DFT results

| formula | space group | case | method | result | measured |
|---|---|---|---|---|---|
| rock-salt calcium sulfide | - | - | PBEsol on HSE06 bands+SOC | μn (directional avg., T = 300 K) 80.79 cm² V⁻¹ s⁻¹ | - |
| CaF2 | Fm-3m | at 2 GPa | HSE06 | calculated direct gap Eg,dir 9.906 eV | CaF2 (Fm-3m) at ambient pressure: smallest direct gap 12.1 eV (far-UV reflectance) |